DFT results

When In<sub>2</sub>NAs (P-4m2) is calculated with PET-OMAD-S (machine-learned potential), the volume is 21.2 Å³ per atom.

We ran GGA-PBEsol on MgNiO<sub>2</sub> (R-3m) (ε<sub>biax</sub> = -2.4% in the (0001) plane) and found that its volume is 8.8 Å³ per atom.

We ran PET-OMAD-S (machine-learned potential) on bilayer Ruddlesden-Popper Sr<sub>3</sub>Mo<sub>2</sub>O<sub>7</sub> (ε<sub>biax</sub> = +2% in the (001) plane) and found that its volume is 13.5 Å³ per atom.

When ZrTiNb2N4 (C2/m) (+2% uniaxial strain along [100]) is calculated with MACE-MPA-0 (machine-learned potential), the volume is 11.0 Å³ per atom.

When ReSSe (P6<sub>3</sub>mc) is calculated with rev-vdW-DF2, the volume is 18.5 Å³ per atom.

We ran CHGNet 0.3.0 (machine-learned potential) on beta-Si<sub>3</sub>N<sub>4</sub> (+3.6% uniaxial strain parallel to [1-100]) and found that its volume is 10.8 Å³ per atom. Measurements on unstrained Si3N4 (P63/m) find a volume of 10.40 Å³/atom (295 K, diffraction).

We ran vdW-DF-cx on YScO<sub>3</sub> (R32) and found that its volume is 13.0 Å³ per atom.

When cubic CsSnBr<sub>3</sub> (Pm-3m) (ε<sub>biax</sub> = -0.5% in the (110) plane) is calculated with GGA-PBEsol, the volume is 38.4 Å³ per atom.